formula  space group  system  method  result  measured
thortveitite-type magnesium diarsenate  C2/m, #12  -  PBEsol  mean atomic volume 12.1 Å^3/atom  volume 11.77 Å³/atom (diffraction)
rhombohedral Co3Ni2Si10  R-3m, #166  under biaxial strain of -3% in the (11-20) plane  PET-OMat-S (machine-learned potential)  mean atomic volume 12.5 Å^3/atom  -
orthorhombic CuGaAsBr  I212121, #24  at the lattice parameters of CuGaAsCl  r²SCAN  theoretical smallest valence-to-conduction band gap at the same k-point 0.733 eV  -
TlScF4  P4/mmm  +2% uniaxial strain along [001]  PBE0  theoretical smallest valence-to-conduction band gap at the same k-point 6.669 eV  -